MgCd7Se3Te5 (Cm) / GGA-PBEsol / calculated widest band gap in the vicinity of the Fermi level 0.645 eV / calculated gap between the highest occupied and lowest unoccupied levels 0.645 eV
MoO3-II (P21/m), substitutional Bi on the Mo site, with 12.5% bismuth / HSE / calculated widest band gap in the vicinity of the Fermi level 2.642 eV / calculated gap between the highest occupied and lowest unoccupied levels 2.642 eV / cell spin magnetic moment 1 μB; vs expt.: undoped MoO3 (orthorhombic alpha-MoO3, Pnma): band gap 3.2 eV
LaFI2, Bi substituting for La in a sheet, 1 in 9 / r2SCAN+rVV10 / calculated widest band gap in the vicinity of the Fermi level 3.123 eV / calculated gap between the highest occupied and lowest unoccupied levels 3.123 eV
BaHAt (P4/nmm), neutral interstitial Ba, 24-atom host supercell / r2SCAN+rVV10 / calculated widest band gap in the vicinity of the Fermi level 2.485 eV / calculated gap between the highest occupied and lowest unoccupied levels 0.000 eV
CuBiIn4Se8 (R3m), neutral vacant Se site (next to 1 Cu and 3 In), 28-atom host supercell / HISS / calculated widest band gap in the vicinity of the Fermi level 1.116 eV / calculated gap between the highest occupied and lowest unoccupied levels 1.116 eV
CdIn2O4 (I41/amd), Cr substituting for In, 1 in 8 / r2SCAN0 (remark: doubtful) / calculated widest band gap in the vicinity of the Fermi level 3.526 eV
ScAl4N5 (Cm) / GGA-PBEsol / calculated widest band gap in the vicinity of the Fermi level 2.859 eV / calculated gap between the highest occupied and lowest unoccupied levels 2.859 eV; vs expt.: Sc0.20Al0.80N (wurtzite, P63mc): band gap 5.4 eV (film, optical absorption)
CsSrF3 (R-3c), substitutional K on the Cs site, 1 out of 6 / HSE / calculated widest band gap in the vicinity of the Fermi level 8.309 eV / calculated gap between the highest occupied and lowest unoccupied levels 8.309 eV
La2Zr2O7 pyrochlore, substitutional Te on the Zr site, 1 out of 8 / HSE / calculated widest band gap in the vicinity of the Fermi level 4.384 eV / calculated gap between the highest occupied and lowest unoccupied levels 4.384 eV
Sn2S3Se (P3m1) / HSE / calculated widest band gap in the vicinity of the Fermi level 1.450 eV / calculated gap between the highest occupied and lowest unoccupied levels 1.450 eV
Hf3ZrO8 (Pm) / HSE / calculated widest band gap in the vicinity of the Fermi level 4.812 eV / calculated gap between the highest occupied and lowest unoccupied levels 4.812 eV
SrZnOTe (P21), substitutional In on the Zn site, 1 out of 8 / MS0 / calculated widest band gap in the vicinity of the Fermi level 1.018 eV / calculated gap between the highest occupied and lowest unoccupied levels 0.298 eV
In2SnS5 (P1), substitutional Se on the S site (site 2 of 5), 1 out of 20 / DD-RSH-CAM / calculated widest band gap in the vicinity of the Fermi level 3.157 eV / calculated gap between the highest occupied and lowest unoccupied levels 3.157 eV
CrGaF4 (C2/c), Pb substituting for Ga, 1 in 6 / DFT-LDA / calculated widest band gap in the vicinity of the Fermi level 0.530 eV / calculated gap between the highest occupied and lowest unoccupied levels 0.000 eV
LiNbO3-type MgTiO3 (R3c), substitutional As on the Ti site, 1 out of 8 / r²SCAN / calculated widest band gap in the vicinity of the Fermi level 1.969 eV / calculated gap between the highest occupied and lowest unoccupied levels 0.323 eV; vs expt.: undoped MgTiO3 (geikielite, R-3): band gap 3.7 eV
Mg2Pb3S5 (C2/m) / HSE / calculated widest band gap in the vicinity of the Fermi level 0.705 eV / calculated gap between the highest occupied and lowest unoccupied levels 0.705 eV
SeS (P212121), substitutional Te on the Se site (site 2 of 2), 1 out of 16 / r2SCAN+D3(BJ) / calculated widest band gap in the vicinity of the Fermi level 1.344 eV / calculated gap between the highest occupied and lowest unoccupied levels 1.344 eV
ThPdPb (F-43m), substitutional Pt on the Pd site, 1 out of 8 / HSE / calculated widest band gap in the vicinity of the Fermi level 0.432 eV / calculated gap between the highest occupied and lowest unoccupied levels 0.432 eV
Al2CS (P-4m2), substitutional As on the C site, 1 out of 8 / AK13 / calculated widest band gap in the vicinity of the Fermi level 1.231 eV / calculated gap between the highest occupied and lowest unoccupied levels 0.000 eV
LiSbF6 (R-3) / r2SCAN+D4 / calculated widest band gap in the vicinity of the Fermi level 6.267 eV / calculated gap between the highest occupied and lowest unoccupied levels 6.267 eV
TlSnCl3 (P-1), substitutional Ga on the Sn site, 1 out of 6 / HSE (remark: doubtful) / calculated widest band gap in the vicinity of the Fermi level 1.378 eV
KICl2 (P63/mmc), substitutional Ba on the K site, 1 out of 8 / SCAN+rVV10 / calculated widest band gap in the vicinity of the Fermi level 1.893 eV / calculated gap between the highest occupied and lowest unoccupied levels 0.000 eV
Cd2OS (Cm), neutral O vacancy (site 1 of 2), 32-atom cell / HSE / calculated widest band gap in the vicinity of the Fermi level 1.789 eV / calculated gap between the highest occupied and lowest unoccupied levels 1.789 eV
GeSH2 (Cm), neutral vacant H site (site 1 of 2), 36-atom host supercell / r2SCAN0 (remark: doubtful) / calculated widest band gap in the vicinity of the Fermi level 2.048 eV